Simulation summary

MgS (P63mc), (10-10) surface, 10.4 Å film by RPBE (remark: doubtful: it includes the strain energy of another functional's geometry) => surface energy per unit area 0.6 J m-2
SiSn (Pmma), (001) surface, 6.1 Å film, hydrogen-capped by HSE06 hybrid DFT => calculated electronic band gap 1.8 eV
NiCoFe (I4mm), (100) surface, 4.9 Å film by revPBE => density of electronic states g(E) within roughly 0.2 eV on either side of the Fermi level 1.178 states/eV per atom, spin polarization ratio near the Fermi energy -70.21 %, max. atomic spin moment m_s 2.904 μ_B
C14 Mg2Ca, (10-10) surface, 16.2 Å film by r2SCAN meta-GGA => mean NN distance 3.239 Å, height difference between the highest and lowest nuclei in the film 14.59 Å, shortest interatomic distance 3.062 Å
Hg5STe4 (R3m) by DFT (PBE) => E_form -0.1 eV per atom
Al2GaAs3 (Immm), (001) surface, 16.8 Å film by DFT-LDA => density of electronic states g(E) within roughly 0.2 eV on either side of the Fermi level 0.488 states/eV per atom
ilmenite-type MgSnO3 (R-3), (0001) surface, 19.0 Å film by rigid-ion Morse (force field) => surface energy per unit area 1.0 J m-2
CuAl2-type RhZr2, palladium substitutional on rhodium (PdRh), 1 in 8 by r2SCAN meta-GGA => ΔE_sub 0.3 eV
Nb2TaC3 (P-3m1) by DFT-LDA => density of electronic states g(E) within roughly 0.4 eV on either side of the Fermi level 0.341 states/eV per atom
Ti2BiNaO6 (C2/m) by DFT (PBE) => E_form -2.4 eV per atom
willemite-II Si3N4 (I-43d), neutral nitrogen vacancy (VN), 28-atom cell by DFT (PBE) => average displacement of first-nearest-neighbor atoms away from the defect site -0.052 Å, max. displacement of host atoms 0.079 Å
Cs2ZrI6 (Fm-3m), Ba substituting for Cs, 25% Ba by DFT (PBEsol) => relative variation of the volume per atom -0.933 %
HfTiSe2Te2 (P2/m), sheet, 2 layers by DFT-LDA => electron work function 5.2 eV
TiSi, film with its surfaces parallel to the (001) planes, about 10 Å thick, with Sn for the outermost Si by DFT (PBE) => mean NN distance 2.532 Å, thickness excluding van der Waals radii 10.19 Å, distance from a substituent to the closest unsubstituted atom of the slab 2.697 Å
ZnMg4O5, film with its surfaces parallel to the (100) planes, about 9 Å thick ({211} on the underlying cubic axes), with Sn for the outermost Mg by DFT (PBEsol) => electron affinity 4.5 eV
zinc-blende ZnSe, (110) surface, 12.0 Å film by r2SCAN meta-GGA => electron affinity 3.6 eV [measured: electron affinity 4.12 eV ((110) face, photoemission ionisation energy minus band gap)]
thortveitite-type In2Ge2O7, lead substitutional on indium (PbIn), 1 in 6 by DFT (PBE) => total magnetization of the cell 0.926 μ_B, max. atomic spin moment m_s 0.217 μ_B
PtCoSi2 (Pmn21) by MACE-MPA-0 (machine-learned potential) => E_form -0.6 eV per atom
ZnBaF4 (Cmc21), (110) surface, 12.1 Å film by RPBE => ionisation energy 5.9 eV
Ga2InAs3 (Cmc21), (110) surface, 4.0 Å film by PBE+D3(BJ) => calculated electronic band gap 1.9 eV
TaWS4 (Cm), neutral Ta interstitial, 36-atom cell, from the pure elements by PET-OMAD-S (machine-learned potential) (remark: doubtful: it includes the strain energy of another functional's geometry) => defect formation energy -0.4 eV
ZnCd2STe2 (Imm2) by PBE+D3+U => calculated electronic band gap 0.8 eV
GaInSSe (R3m), 2D slab, 4 layers by r2SCAN+D4 (remark: doubtful) => electron affinity 4.5 eV
TiZrHfSiO8 (I-4m2) by DFT (PBE) => D_calc 5.566 g/cc, mean NN distance 1.794 Å, cell parameter a 6.744 Å, unit cell dimension c 6.214 Å, mean separation ⟨d⟩ between zirconium and its 8 closest neighbors 2.236 Å, mean separation ⟨d⟩ between hafnium and its 8 closest neighbors 2.221 Å